Computed values

When the (110) facet of yttrium indium nitride YInN$_{2}$ [P4/mmm, No. 123] (4.8 Å thick film) is calculated with PBEsol, the WF is 3.63 eV.

We ran AM05 on a (010) film of TaWMo (about 14 Å thick (on the ordered crystal's own axes), with Ru for the outermost Mo) and found that its WF is 4.25 eV.

When a nanosheet of titanium oxybromide is calculated with r2SCAN, the WF is 4.84 eV.

We ran WC on a thin (0001)-oriented layer of cobalt (thickness ≈ 14 Å, Pd substituted for the outermost Co) and found that its WF is 5.26 eV.

We ran PBEsol on the (10$\bar{1}$1) facet of platinum telluride PtTe [R$\bar{3}$m, No. 166] (13.5 Å thick film) and found that its WF is 4.80 eV.

When the (110) surface of TaNbC2 [P4/mmm] (8.9 Å film) is calculated with r2SCAN, the WF is 3.41 eV.

We ran PBE on the (100) facet of cobalt zirconium silicide Co$_{2}$ZrSi$_{2}$ [I4/mmm, No. 139] (7.4 Å thick film) and found that its WF is 4.50 eV.

We ran rev-vdW-DF2 on a nanosheet of tantalum disulfide [R$\bar{3}$m, No. 166] (1-layer slab) and found that its WF is 5.17 eV. As measured, TaS2 (P63/mmc) has a work function of 5.6 eV.

We ran PBEsol on the (001) surface of Au [Fm-3m] (12.2 Å film) and found that its WF is 5.21 eV. Experiment gives it a work function of 5.47 eV (fcc, single crystal, (001) face).

When a nanosheet of V$_{2}$CO$_{2}$ is calculated with PBEsol, the WF is 5.31 eV.

When the (010) surface of NiAl3 [Pnma] (11.1 Å film) is calculated with PBEsol, the WF is 3.88 eV.

We ran LDA on the (111) facet of iron [Fm$\bar{3}$m, No. 225] (15.7 Å thick film) (remark: doubtful) and found that its WF is 5.49 eV. In the lab, Fe (Im-3m) shows a work function of 4.81 eV ((111) face).